PBE run on InAs(1 1 0) slab, 8.6 Å slab finished: valence band maximum below the vacuum level = 4.8 eV [expt.: ionisation energy 5.42 eV ((110) face)]
PBE run on AlTlF4 (I4/mcm, no. 140), Ge_Al, sublattice concentration 1/4 finished: ΔE_sub = 6.4 eV
r2SCAN run on TiHfMgO5 (Amm2, no. 38) finished: mean atomic volume = 12 A^3/atom
PBE run on ZrBr (R-3m) finished: ⟨vF⟩ = 1.930 10⁵ m/s
PBE run on gamma-P3N5, C_N (site 3 of 3), sublattice concentration 1/20 finished: theoretical maximum gap around the Fermi energy = 1.702 eV, theoretical HOMO-LUMO energy gap ΔEHL = 0.278 eV [expt.: P3N5 (amorphous): optical gap 5.1 eV (film, approximate value)]
PET-OMat-S (machine-learned potential) run on Li6Sb2Se3S3 (P1, no. 1) finished: mean atomic volume = 22 A^3/atom
PBE+D3(BJ) run on InYTe2Cl2 (Pc, no. 7), 2D form, 1-layer slab (remark: doubtful) finished: CBM depth below vacuum = 3.8 eV
PBEsol run on Ge3Si3N8 (Pm) finished: unit cell dimension a = 7.824 Å, b = 2.995 Å, c = 7.830 Å, mass per unit volume = 4.311 g cm⁻³, mean nearest-neighbour (NN) spacing = 1.763 Å, conventional unit-cell parameter β = 119.6 deg
r2SCAN run on Mo8Ta2Ge3Si3 (C2, no. 5) finished: average bond length from Ta to its 6 closest atoms = 2.628 Å
PBEsol run on alpha-MoSi2(1 0 0) slab (I4/mmm, no. 139), 8.0 Å slab finished: mean nearest-neighbour (NN) spacing = 2.545 Å, vertical distance between the film's topmost and bottommost nuclei = 6.247 Å, shortest interatomic distance = 2.513 Å
r²SCAN+D3(BJ) run on TaHfTe4 (P-3m1, no. 164), Va_Hf (q = 0), 24-site supercell finished: average nearest-neighbor outward relaxation at the defect site = -0.048 Å, largest displacement magnitude among host-lattice atoms = 0.052 Å
PBE run on Bi2GaScO6 (R3, no. 146) finished: K0 = 98 GPa